Calculated properties

formula & space group & case & lab value & method & remark & result \\
\hline
α-GeSe & Pnma & - & smallest direct gap 1.15 eV (single crystal, room-temperature absorption) & GLLB-SC & - & theoretical E_g (direct) 1.515 eV \\
ZrVF6 & I4/mmm & - & - & GGA-PBEsol & - & maximum spin magnetic moment on a single atom 2.069 μB \\
Pb2SSe & R-3m & (11-20) face, 8.6-Å-thick slab & bulk PbS0.5Se0.5 (alloy, Fm-3m): band gap 0.33 eV (300 K) & HSE & - & theoretical energy band gap 1.89 eV \\
NaLiBa6N2 & P-6m2 & - & - & GGA-PBE & - & electronic DOS in a window of about ±0.4 eV centered on the Fermi energy 0.785 states/eV per atom \\
InS & P63/mmc & two-dimensional structure, 1L & - & PBE+D3(BJ) & - & electron affinity 4.50 eV \\
PtAs2 & P-3m1 & (11-20) face, 9.0-Å-thick slab & - & PW91 & - & work function φ 4.82 eV \\
HfSiO4 & Cmmm & (010) face, 6.6-Å-thick slab & - & MACE-MPA-0 (machine-learned potential) & - & specific surface energy 0.90 J m-2 \\
Ti3CN2 & P-3m1 & Zr substituting for Ti (next to 6 N), 1 in 12 & - & r²SCAN & - & electronic DOS in a window of about ±0.4 eV centered on the Fermi energy 0.357 states/eV per atom \\
Hf3ZrO8 & Amm2 & - & - & PBE0@PBE & - & theoretical max. energy gap near E_F 7.101 eV; theoretical occupied-unoccupied gap 7.101 eV \\
Ga5PAs4 & R3m & (11-20) face, 4.0-Å-thick slab & - & WC & doubtful: it includes the strain energy of another functional's geometry & specific surface energy 0.59 J m-2 \\
CaCd2Sb2 & P-3m1 & (10-11) surface, 10.6 Å film & - & PBE+D3(BJ) & - & theoretical energy band gap 0.49 eV \\
Ti8C5 & R-3m & - & - & r²SCAN & - & electronic DOS in a window of about ±0.4 eV centered on the Fermi energy 0.460 states/eV per atom \\
rock-salt PbSe & Fm-3m & (110) surface, 6.5 Å film & bulk PbSe (Fm-3m): band gap 0.27 eV (approximate) & HSEsol & - & theoretical energy band gap 0.00 eV \\
half-Heusler YPtBi & - & (110) face, 11.9-Å-thick slab & - & r²SCAN & - & specific surface energy 1.11 J m-2 \\
In4P2AsSb & Pm & - & - & GGA-PBEsol & - & E_f -0.13 eV atom⁻¹ \\
Ta2NbSi6 & C222 & neutral Ta-on-Si antisite defect (next to 3 Nb, 9 Si and 2 Ta), pure-element reservoirs, 36-atom supercell & - & RPBE & doubtful: it includes the strain energy of another functional's geometry & defect formation enthalpy ΔH_f 2.37 eV \\